Computed values

- Cs<sub>2</sub>TlCl<sub>5</sub> (space group I4mm, No. 107): DFT-PBEsol average volume per atom 35.6 Å3/atom; vs experiment: Cs2TlCl5 (Pnma): volume 32.49 Å³/atom (diffraction)
- α-caesium perrhenate: DFT-PBEsol average volume per atom 21.2 Å3/atom
- Ru<sub>3</sub>CuAl<sub>6</sub> (space group C2, No. 5): BEEF-vdW electronic DOS in a window of about ±0.4 eV centered on the Fermi energy 0.345 states/eV per atom
- Ta5W4 (space group I4/mmm): EAM (force field) K<sub>0</sub> 236 GPa
- Ni4AgAl5 (space group P4/mmm), (110) surface, 4.1 Å film: MACE-MPA-0 (machine-learned potential) specific surface energy 1.47 J m⁻²
- (110)-oriented Sc<sub>2</sub>ZrPd surface (space group P4/mmm, No. 123), 11.6 Å film: hybrid DFT (HSE06) electronic DOS in a window of about ±0.2 eV centered on the Fermi energy 0.865 states/eV per atom
- TiTaAlC (space group P-6m2, No. 187), Mn on the Ti site, 1 in 8: r²SCAN+rVV10 substitution energy 1.80 eV
- FeIrPt6 (space group I4/mmm): PET-OMat-S (machine-learned potential) average volume per atom 15.1 Å3/atom
- HfPd<sub>2</sub>Au (space group P4/mmm, No. 123): DFT (r2SCAN) electronic DOS in a window of about ±0.2 eV centered on the Fermi energy 0.307 states/eV per atom, mean Fermi velocity ⟨v<sub>F</sub>⟩ 6.630 10⁵ m/s
- (110)-oriented Heusler TaCo<sub>2</sub>Al surface, 4.2 Å film: DFT (r2SCAN) WF 4.66 eV
- AgGeSeS<sub>2</sub> (space group C2/m, No. 12), 2D sheet, 2 layers: rVV10 electronic DOS in a window of about ±0.2 eV centered on the Fermi energy 0.585 states/eV per atom
- (11-20)-oriented SrAu<sub>3</sub> surface (space group R-3m, No. 166), 4.7 Å film: DFT-PBEsol electronic DOS in a window of about ±0.2 eV centered on the Fermi energy 0.303 states/eV per atom
- NiAl7 (space group Fm-3m), Cu substituting for Ni, 1 in 4: MACE-MPA-0 (machine-learned potential) substitution energy 0.52 eV
- (0001)-oriented Co<sub>3</sub>Ni surface (space group P6<sub>3</sub>/mmc, No. 194), 7.9 Å film: hybrid DFT (HSE06) calculated E<sub>g</sub> 0.00 eV
- dimagnesium silicide (Mg<sub>2</sub>Si) (space group P4/nmm, No. 129): MACE-MPA-0 (machine-learned potential) formation enthalpy -0.02 eV per atom; vs experiment: Mg2Si (Fm-3m): formation enthalpy -67 kJ/mol
- NiPt (space group P3m1), (11-20) surface, 5.3 Å film: hybrid DFT (HSE06) net spin moment 0.73 μ_B/atom